Compound & Space group & System & Functional & Calculated band gap [eV] & observed \\
\hline
CdHg$_{2}$Zn$_{2}$S$_{5}$ & R3m, rhombohedral & at p = 2 GPa & r²SCAN-L & 0.59 & - \\
BeZn$_{3}$Se$_{4}$ & P-43m, cubic & -3% uniaxial strain parallel to [001] & HSE06 & 2.87 & - \\
Mg$_{3}$Hg$_{3}$Se$_{4}$Te$_{2}$ & P3m1, trigonal & - & r²SCAN0 & 1.22 & - \\
SnSi5N8 & Pm & +6.75% shear strain between [010] and [001] & HSE06 & 4.60 & - \\
NbS$_{2}$ & P-6m2, hexagonal & [11-20]–[1-100] shear strain: +3% & r²SCAN+D3(BJ) & 0.00 & unstrained NbS2 (P63/mmc): band gap 0 eV (a metal, no gap) \\
Hf$_{2}$Co$_{2}$Ag & P4/mbm, tetragonal & - & r2SCAN & 0.00 & - \\
LuZrSi$_{2}$ & Amm2, orthorhombic & - & HSE06 & 0.00 & - \\
K2NiF4-type Rb$_{2}$ZnF$_{4}$ & I4/mmm, tetragonal & - & DD-PBE0 & 9.60 & - \\
ZrNbSe$_{3}$Te & Pm, monoclinic & (001) biaxial strain, ε = +1.5% & HSE06 & 0.00 & - \\
Mn$_{2}$Co$_{2}$Al$_{7}$ & C2/m, monoclinic & (001) biaxial strain, ε = +1% & r2SCAN & 0.00 & - \\
SnSe$_{2}$ & R-3m, rhombohedral & +2% uniaxial strain parallel to [11-20] & HSE03 & 0.86 & unstrained SnSe2 (P-3m1): band gap 1.02 eV \\
CoB & P6$_{3}$/mmc, hexagonal & - & r2SCAN & 0.00 & CoB (Pnma): band gap 0 eV (a metal, no gap) \\
RuIrCo4 & C2/m & - & PBEsol+DMFT & 0.00 & - \\
Mn$_{2}$AlZn & P4/mmm, tetragonal & - & HSE06 & 0.00 & - \\
CZGS & No. 40 & - & revM06 & 3.30 & Cu2ZnGeS4 (orthorhombic, Pmn21): band gap 2.2 eV \\
Sc5Ru4In & P4/mmm & - & PBEsol & 0.00 & - \\
Co$_{6}$Zn$_{3}$Al$_{2}$Ga & Cmmm, orthorhombic & in the Ir$_{6}$Zn$_{3}$Al$_{2}$Ga lattice & HSE12 & 0.00 & - \\
C$_{16}$H$_{11}$ClO & P1, triclinic & +2.25% uniaxial strain parallel to [010] & rVV10 & 2.15 & - \\
Si$_{2}$CN$_{4}$ & Aea2, orthorhombic & +1% uniaxial strain parallel to [010] & DD-RSH-CAM & 7.41 & - \\
K$_{4}$AuCuAsP & Cm, monoclinic & - & HSE06 & 1.71 & - \\
CaAg$_{2}$Se$_{2}$ & P-3m1, trigonal & - & revM06 & 3.09 & - \\
InAl$_{2}$GaP$_{3}$Sb & Pm, monoclinic & - & HSE06 & 1.05 & - \\
Mn$_{7}$S$_{2}$Te$_{5}$ & R3m, rhombohedral & - & PBEsol & 0.00 & - \\
SrCaNI & P6$_{3}$mc, hexagonal & - & PBEsol & 2.12 & - \\